Computed values

Compound & Space group & measured & Theory & Result \\
\hline
rutile GeO2 & P42/mnm & band gap = 4.68 eV (rutile, 10 K, optical absorption) & HSE12s & computed minimum direct energy gap 4.661 eV \\
rhombohedral BiISr$_2$ & No. 166 & - & hybrid DFT (HSE06) & computed minimum direct energy gap 1.573 eV; hole eff. mass (directional harmonic avg.) 0.415 m_0 \\
orthorhombic AgCsMgSe$_2$ & No. 67 & - & HSEsol & computed minimum direct energy gap 2.970 eV \\
tetragonal FK$_2$O$_3$Sb & No. 107 & - & DFT (PBEsol) & computed minimum direct energy gap 1.667 eV \\